Compound  Symmetry  Case  Functional  Computed bandgap [eV]  observed
CdHgS2  P3m1  on the lattice of CdHgSe2  HSE06+D3(BJ)  0.95  -
cubic BaZrO3  Pm-3m  -  r2SCAN meta-GGA  3.63  band gap = 5.0 eV (perovskite, powder, optical spectroscopy)
Ge8Si7C  Cm  -  r2SCAN meta-GGA  0.00  -
GeSi3C3Sn  P3m1  pressurized to 6 GPa  r2SCAN meta-GGA  0.00  -
B2SbAs  P-4m2  -  r2SCAN meta-GGA  0.96  -
TlBiS2  R-3m  +1.5% biaxial strain in the (0001) plane  WC  0.00  unstrained TlBiS2 (R-3m): band gap = 0.4 eV
ScNbO4  Pmn21  -  GGA-PBEsol  2.60  ScNbO4 (monoclinic wolframite-type, P2/c): band gap = 4.8 eV (powder, UV-vis diffuse reflectance)
GaScBN3  Amm2  -  DFT-LDA  0.85  -
NaAlNBr  R3m  pressurized to 3 GPa  GGA-PBE  0.00  -
t-Se  -  -  optB88-vdW  0.49  band gap = 1.74 eV
In2AlAs2Sb  P3m1  ε_biax = -2.4% in the (0001) plane  HSE06 hybrid DFT  0.00  -
cubic perovskite CsCdBr3  Pm-3m  on the lattice of CsGeBr3  SCAN  1.33  unstrained CsCdBr3 (P63/mmc): optical gap = 4.1 eV (experimental value quoted from earlier work)
CsCdI2Br  C2  -  HSE06 hybrid DFT  2.43  -
ordered Na0.5Li0.5Ta0.5Nb0.5O3  R3  -  HSE06@PBE  6.16  -
ordered Ga0.5Al0.5Sb0.25P0.25As0.5  Ama2  -  PBE0@PBE  2.05  -
RuAl  Pm-3m  with the lattice vectors of CoAl  GGA-PBE  0.00  -